DFT-PBEsol gives LaMn2GeSi (I4mm) (AFM stacking of FM (100) layers) a magnetic moment of 0.00 Bohr magnetons per atom.
DFT-HSE06 predicts that HfTaV2O6 (R3) (remark: not the ground state) has a magnetic moment of 0.50 Bohr magnetons per atom.
DFT-r2SCAN predicts that Ba2RuCoO6 (C2/m) (on the lattice of Sr2RuCoO6) has a magnetic moment of 0.68 Bohr magnetons per atom.
DFT-r2SCAN gives VGeO4 (Cmmm) a magnetic moment of 0.17 Bohr magnetons per atom.
DFT-HSE06 gives tetragonal Sr3Ru2O7 a magnetic moment of 0.35 Bohr magnetons per atom.
DFT (LDA) predicts that ReNiSn (P-43m) (at 20 GPa) has a magnetic moment of 0.00 Bohr magnetons per atom.
WC gives MnFe4Pd4Ni (P4mm) a magnetic moment of 1.69 Bohr magnetons per atom.
DFT-r2SCAN gives infinite-layer PrNiO2 a magnetic moment of 0.74 Bohr magnetons per atom.
Measurements on Fe0.75Co0.25 (alloy, Im-3m) find a saturation moment per atom of 2.45 μB (magnetization). LAK gives CoFe3 (R-3m) a magnetic moment of 2.44 Bohr magnetons per atom.
DFT-PBEsol predicts that Ba3SrMn2O6 (C2) has a magnetic moment of 0.55 Bohr magnetons per atom.
DFT-r2SCAN predicts that MoMn2Al5 (I4/mmm) (-4.5% [100] uniaxial strain) has a magnetic moment of 0.68 Bohr magnetons per atom.
SOGGA11 predicts that TaFe4Cd (F-43m) has a magnetic moment of 1.02 Bohr magnetons per atom.